Calculations on In3PSb2 (Imm2) (uniaxial strain ε = +0.75% along [100]) with MS2 (remark: doubtful: the gap is so narrow that the bands may be crossed or inverted) yield a calculated lowest direct bandgap of 0.059 eV.

With HSEsol, we obtain for a two-dimensional structure of CuAlTe2 (+6% in-plane uniaxial strain perpendicular to the shortest lattice vector, other dimensions fixed) a calculated lowest direct bandgap of 1.324 eV.

Calculations on 2H-GaP (biaxial ε_∥ = +1.5%, (0001) plane) with HSE06@PBE yield a calculated lowest direct bandgap of 1.755 eV. In the lab, GaP (P63mc) shows a band gap of 2.19 eV (nanostructure, film, 10 K, photoluminescence excitation).

Calculations on HfPtS2Se2 (Pm) ([010], [100] shear strain component = +4.5%) with HSE06@PBE yield a calculated lowest direct bandgap of 1.345 eV.